formula & space group & system & theory & remark & result & expt. \\
\hline
Ba$_{2}$AgSb & R3m, no. 160 & - & PBEsol on HSE06 bands + spin-orbit coupling & - & electron mobility (directional average, 300 K) 96.77 cm² V⁻¹ s⁻¹; μ$_{e}$,ab (300 K) 98.67 cm² V⁻¹ s⁻¹; electron mobility parallel to c at 300 K 92.97 cm² V⁻¹ s⁻¹ & - \\
VNi$_{5}$ & C2/m, no. 12 & +1% strain applied along the [001] axis & MEAM (force field) & without LO-TO splitting & maximum zone-center phonon frequency (no LO-TO splitting) 438 cm⁻¹ & - \\
TlBiO$_{4}$ & Cmmm, no. 65 & - & DFT-PBEsol & doubtful: the cells may differ in a second way, such as a distortion that only some of them made, so their differences needn't come from the stated change & volume per atom 14 Å^3/atom & - \\
LaTiPt$_{2}$Ga & I-4m2, no. 119 & - & DFT-r2SCAN & - & ΔH$_{f}$ -1.0 eV per atom & - \\
Cs4Cu3AgPo4 & I-42m & - & DFT-PBEsol & doubtful: the cell and its end members may not have kept one structure & formation energy referenced to the P4/nmm phases of CsAgPo and CsCuPo 6.064 meV atom⁻¹ & - \\
LiScAuGa & F-43m, no. 216 & - & PBEsol on HSE06 bands + spin-orbit coupling & - & electron mobility (directional average, 300 K) 82.22 cm² V⁻¹ s⁻¹; 300 K hole mobility μ$_{p}$, avg. over crystal directions 231.7 cm² V⁻¹ s⁻¹ & - \\
Ti4Pt & R-3m & - & DFT (LDA) & - & volume per atom 15 Å^3/atom & - \\
In$_{2}$AlGaSbAs$_{3}$ & Cm, no. 8 & - & SevenNet-0+D3(BJ) (machine-learned potential) & - & Debye temperature Θ$_{D}$ from the average sound velocity 215.6 K & - \\
BeAg2GeS4 & No. 82 & +2.25% [110]/[001] shear strain & DFT-PBEsol & without LO-TO splitting & maximum zone-center phonon frequency (no LO-TO splitting) 529 cm⁻¹ & - \\
Ru2Pt & R32 & - & r2SCAN+D3(BJ)+SOC & - & DOS within ~0.2 eV of E$_{F}$ 1.059 states/eV per atom & - \\
Zr$_{3}$SnH & Pm-3m, no. 221 & - & DFT (LDA) & - & volume per atom 17 Å^3/atom & - \\
hexagonal Li$_{3}$P & P6$_{3}$/mmc, no. 194 & pressure: 3 GPa & DFT-PBEsol & - & volume per atom 14 Å^3/atom & Li3P (P63/mmc) at ambient pressure: volume = 14.63 Å³/atom (167 K, diffraction) \\
Sr$_{3}$P$_{2}$ & C2/m, no. 12 & - & DFT-PBEsol & - & bulk modulus B$_{0}$ 36 GPa & - \\
TiAgAl$_{6}$ & P4/mmm, no. 123 & - & EAM (force field) & doubtful: the cell is unstable against strain in DFT & Hill shear modulus 23.40 GPa; Hill Young's modulus E$_{H}$ 63.53 GPa; C$_{11}$ 96.25 GPa; C$_{12}$ 62.04 GPa; C$_{13}$ 63.31 GPa; C$_{33}$ 99.76 GPa & - \\
YAlO3 & Pnma & -1.2% uniaxial strain along [100] & DFT-r2SCAN & - & calculated smallest valence-to-conduction band gap at the same k-point 6.215 eV & - \\
Ti3Mo3IrAl & R3 & - & DFT-r2SCAN & - & volume per atom 15 Å^3/atom & - \\
Sn$_{2}$GeSi$_{7}$ & R3m, no. 160 & - & DFT-HSE06 & doubtful: it includes the strain energy of another functional's geometry & ΔH$_{f}$ 0.1 eV per atom & - \\
PbF$_{2}$ & P4$_{2}$/mnm, no. 136 & - & DFT-r2SCAN & - & total energy relative to the CaF₂-type structure 96.31 meV atom⁻¹ & - \\
KYS$_{2}$ & P-3m1, no. 164 & - & DFT (LDA) & - & ΔH$_{f}$ -2.0 eV per atom & - \\
Ca$_{2}$Cu$_{2}$AsSb & P-6m2, no. 187 & biaxially strained by +1.2% in the (10-10) plane & DFT-r2SCAN & without LO-TO splitting & maximum zone-center phonon frequency (no LO-TO splitting) 234 cm⁻¹ & - \\
TaNiCu2 & P4mm & - & DFT (LDA) & - & volume per atom 12 Å^3/atom & - \\
RbCdSbCl$_{6}$ & P312, no. 149 & - & optB88-vdW & doubtful & average electron effective mass 1.15 m0 & - \\
Hg3ZnSe2Te2 & Amm2 & - & PET-MAD-S 1.6+D3(BJ) (machine-learned potential) & - & ΔH$_{f}$ -0.3 eV per atom & - \\
C49-TiSi$_{2}$ & - & - & DFT (LDA) & - & volume per atom 14 Å^3/atom & TiSi2 (Fddd): volume = 14.14 Å³/atom (diffraction) \\
ScNiCuZn & F-43m, no. 216 & - & DFT-HSE06 & - & volume per atom 14 Å^3/atom & - \\
SnGeSi$_{4}$ & I-4m2, no. 119 & - & GFN1-xTB (tight binding) & - & volume per atom 24 Å^3/atom & - \\
Na$_{2}$NiPd$_{2}$Se$_{4}$ & Fmmm, no. 69 & - & DFT-HSE06 & - & calculated band gap 0.9 eV & - \\
Zn3STe2 & Cmc21 & - & vdW-DF-C09 & - & volume per atom 26 Å^3/atom & - \\
Sr$_{2}$PdZnN & P4/mmm, no. 123 & - & PET-MAD-S 1.6 (machine-learned potential) & - & ΔH$_{f}$ -0.5 eV per atom & - \\
HfNb$_{2}$Mo & P4/mmm, no. 123 & - & optB88-vdW & without LO-TO splitting & maximum zone-center phonon frequency (no LO-TO splitting) 221 cm⁻¹ & - \\
Ta$_{2}$Zr$_{5}$ & I4/mmm, no. 139 & - & PET-MAD-S 1.6 (machine-learned potential) & without LO-TO splitting & maximum zone-center phonon frequency (no LO-TO splitting) 157 cm⁻¹ & - \\
Mg2Zn3S4Se & Imm2 & - & DFT-r2SCAN & - & hole effective mass m$_{h}$* harmonically averaged over directions 0.607 m0 & - \\